Calculated properties

Within r²SCAN, the (001) surface of Mn2SiGe (P21) (9.2 Å film) is found to have a net magnetic moment μ of 1.33 μ_B/atom. Within PBEsol, the rhombohedral Al2PAs(11-20) surface (R3m) (film 9.9 angstroms in thickness) is found to have a mean nearest-neighbour distance of 2.371 Å, a film thickness (nucleus to nucleus) of 8.494 Å and a shortest interatomic distance of 2.323 Å. A neutral vacant nitrogen site in rhombohedral AgNO3 (R3c) (40-atom supercell, elemental reference states) was studied in PET-OMat-S+D3(BJ) (machine-learned potential), where its formation energy E_f equals 2.61 eV. Within PBE+D3(BJ), a neutral vacant selenium site in hexagonal NbSe2 (P6_3/mmc) (24-site supercell) is found to have an average nearest-neighbor outward relaxation at the defect site of 0.183 Å and a greatest distance moved by any host atom of 0.396 Å. A substitutional nitrogen impurity at the carbon site (site 3 of 6) in trigonal SnSi5C6 (P3m1) (dopant: N, 5.56%) was studied in r²SCAN, where its theoretical widest band gap in the vicinity of the Fermi level equals 0.735 eV and its theoretical occupied-unoccupied gap equals 0.000 eV. A substitutional iodine impurity at the tellurium site in cubic RhTe2 (Pa-3) (substitution level 1/16) was studied in SCAN, where its density of states within about 0.4 eV of the Fermi energy equals 0.594 states/eV per atom. Within PET-OMAD-S (machine-learned potential), tetragonal PtPd (I4_1/amd) is found to have an average volume per atom of 14.7 Å^3/atom. tetragonal HfTiRuCu (P4mm) was studied in PBE, where its density of states within about 0.2 eV of the Fermi energy equals 0.839 states/eV per atom and its average Fermi velocity equals 2.967 10⁵ m/s. Within PBE, a sheet of BiScInSbTe6 is found to have a mixing enthalpy ΔH_mix with respect to BiIn2SbTe6 and BiSc2SbTe6 in the same 2D structure of 2.945 meV atom⁻¹. Within MEAM (force field), tetragonal MnFeCo (I4mm) is found to have an average volume per atom of 11.6 Å^3/atom. Within PBEsol, the monoclinic ZrTiO4(001) surface (P2/c) (film 7.6 angstroms in thickness) is found to have a theoretical band gap of 2.43 eV. Measurements on bulk ZrTiO4 (alloy, Pbcn) find a band gap of 3.65 eV (diffuse reflectance at room temperature). Within PBEsol, triclinic W6Ta (P-1) is found to have a density of states within about 0.4 eV of the Fermi energy of 0.396 states/eV per atom.